First-principles data

crystal	symmetry	system	functional	remark	result	observed
BaSr2Ti3O9	P-3m1	-	SevenNet-l3i5 (machine-learned potential)	-	elastic modulus C44 95.75 GPa; Hill-averaged Poisson ratio 0.250; longitudinal sound velocity vl (polycrystalline) 7.482 km/s; shear sound speed (polycrystalline) 4.322 km/s; Debye temperature from elastic constants 614.5 K	-
Mn3GaN	Pm-3m	spin-polarized, FM	hybrid DFT (HSE06)	-	computed VBM–CBM gap 0.00 eV	-
NbSiC2	P3m1	-	SevenNet-0 (machine-learned potential)	-	incompressibility 191 GPa	-
ordered Cd0.5Hg0.5S0.5Se0.5	R3m	-1.5% [0001] uniaxial strain, lateral dimensions fixed	DFT (PBEsol)	-	average nearest-neighbor distance 2.547 angstrom; smallest first-neighbour distance of selenium 2.605 angstrom; longest Se bond length in the first coordination shell 2.645 angstrom	-
elpasolite Cs2KInF6	Fm-3m	+3% shear strain between [110] and [001]	DFT (LDA)	doubtful	mh* (harmonic average over directions) 1.958 m_0	-
HfZn3	Pm-3m	-	DFT (LDA)	-	near-Fermi-level density of states (DOS, window half-width ≈ 0.2 eV) 0.574 states/eV per atom; avg. Fermi velocity vF 4.791 10⁵ m/s; GH 61.24 GPa; polycrystalline Young's modulus (Hill) 159.3 GPa; elastic modulus C11 171.8 GPa; elastic modulus C12 113.6 GPa	-
VWSi4	Cmmm	-	DFT (r2SCAN)	-	longest V bond length in the first coordination shell 2.596 angstrom	-
LaY	P-6m2	-	SCAN	-	near-Fermi-level density of states (DOS, window half-width ≈ 0.2 eV) 1.917 states/eV per atom; avg. Fermi velocity vF 2.633 10⁵ m/s	-
LiMnF3	R-3	-	PET-OMat-S (machine-learned potential)	-	volume 11.7 Å³/atom	-
Al3As2Sb	I-4m2	under biaxial strain of +2% in the (001) plane, other dimensions fixed	DFT (PBE)	-	average nearest-neighbor distance 2.566 angstrom; smallest first-neighbour distance of antimony 2.676 angstrom; longest Sb bond length in the first coordination shell 2.676 angstrom	-
Ba4GaTaO8	C2/m	+2.4% uniaxial strain along [100]	DFT (PBE)	-	volume 16.5 Å³/atom	-
geikielite (MgTiO3)	-	+1% biaxial strain parallel to (0001)	rigid-ion Morse (force field)	-	volume 10.7 Å³/atom	unstrained MgTiO3 (R-3): volume 10.25 Å³/atom (diffraction)
PbO	-	sheet	DFT (PBE)	-	computed VBM–CBM gap 2.76 eV	-
HfV4C3	P63/mmc	-	optB88-vdW	-	near-Fermi-level density of states (DOS, window half-width ≈ 0.4 eV) 0.712 states/eV per atom	-
Ru4Pt2NiAl7	P4mm	-	DFT (PBEsol)	-	volume 13.3 Å³/atom	-
ordered Sn0.2Ge0.1Si0.7	R3m	+1.5% biaxial strain parallel to (0001)	rev-vdW-DF2	-	computed VBM–CBM gap 0.00 eV	-
ordered GaAs0.4Sb0.6	R3m	+2% biaxial strain parallel to (0001)	DFT (PBEsol)	-	lattice parameter a 4.287 angstrom; lattice parameter c 50.85 angstrom; theoretical density 5.316 g cm⁻³; average nearest-neighbor distance 2.558 angstrom; smallest first-neighbour distance of antimony 2.632 angstrom; longest Sb bond length in the first coordination shell 2.657 angstrom	-
rock-salt PbTe	Fm-3m	-	DFT (PBEsol)	-	incompressibility 45 GPa	bulk modulus 41 GPa (rock-salt)
Ga2PCl	P3m1	-	rev-vdW-DF2	-	heat of formation -0.32 eV atom⁻¹	-
CdCl2-type NiCl2	-	-	vdW-DF-C09	doubtful	effective mass of electrons 1.53 m_0	-
ordered GaP0.5As0.25Sb0.25	R3m	using the In4P2AsSb cell parameters	DFT (PBEsol)	-	average nearest-neighbor distance 2.572 angstrom; mean distance between the gallium site and the 4 closest atoms 2.640 angstrom	-
Pb2SrHfO6	Fm-3m	-	DFT (r2SCAN)	doubtful: it includes the strain energy of another functional's geometry	heat of formation -1.81 eV atom⁻¹	-
α-Fe	-	Fmmm symmetry prior to relaxation	PET-OMat-S (machine-learned potential)	-	GH 81.78 GPa; polycrystalline Young's modulus (Hill) 200.8 GPa; energy relative to hcp -59.33 meV/atom; Hill-averaged Poisson ratio 0.227; longitudinal sound velocity vl (polycrystalline) 5.335 km/s; shear sound speed (polycrystalline) 3.169 km/s	shear modulus 81.6 GPa (bcc), Young's modulus 206 GPa (commercially pure), Poisson's ratio 0.28 (welded), longitudinal speed of sound 5.85 km/s (polycrystal, 293 K), transverse speed of sound 3.29 km/s (298 K, isotropic medium value)
Pb2ZrSnO6	P4mm	-3.6% [001] uniaxial strain, lateral dimensions fixed	PET-OMAD-S (machine-learned potential)	-	strain energy Es 14.41 meV/atom; tension-positive uniaxial stress -9.961 GPa	-
Ga2AlAs3	I-4m2	-	DFT (PBEsol)	-	incompressibility 70 GPa	-
Mg3Sb	Pm-3m	-	DFT (LDA)	-	computed VBM–CBM gap 0.00 eV	-
CoCu2Pd3In6	P2/m	using the CoCu2Au3In6 cell parameters	DFT (PBE)	-	magnetic moment 0.05 μB/atom	-
AgNa7O4	R-3m	-	DFT (PBEsol)	without LO-TO splitting	highest phonon wavenumber at q = 0 (without LO–TO splitting) 507 1/cm	-
WSTe	R3m	-	PBE+D3(BJ)	-	volume 20.3 Å³/atom	-
GaS	P63/mmc	started as NiAs type	r2SCAN+D3(BJ)	doubtful: it includes the strain energy of another functional's geometry	ΔE relative to P63mc 333.2 meV/atom	-
TlI	-	sheet	DFT (LDA)	-	lowest zone-centre optic mode frequency (negative when imaginary) 20.39 1/cm	-
β-WB	Cmcm	-	DFT (LDA)	-	volume 10.1 Å³/atom	WB (I41/amd): volume 10.27 Å³/atom (diffraction)